At the r²SCAN level, Au<sub>4</sub>Pt (#71) shows a volume per atom of 17.0 Å³/atom.
According to PBEsol, Al<sub>3</sub>InO<sub>6</sub> (#12) has a ΔH<sub>f</sub> of -2.65 eV/atom.
At the MS2 level, CoPd<sub>2</sub>Ti (#123) shows a calculated bandgap of 0.00 eV.
According to r²SCAN+D3(BJ), C<sub>12</sub>H<sub>12</sub>Br<sub>4</sub>CuN<sub>2</sub> (#2) (-0.8% biaxial strain parallel to (100)) has a lattice parameter a of 6.791 Å, a lattice constant b of 7.436 Å, a unit cell dimension c of 8.356 Å, a D<sub>calc</sub> of 2.523 g/cm3, an average nearest-neighbor distance of 1.314 Å and a shortest bond length from Cu to its first coordination sphere of 2.421 Å. When C12H12Br4CuN2 (P-1) is measured, a = 6.244, b = 7.459, c = 9.59 Å (single crystal, 120 K, single-crystal X-ray diffraction, on the paper's own axes).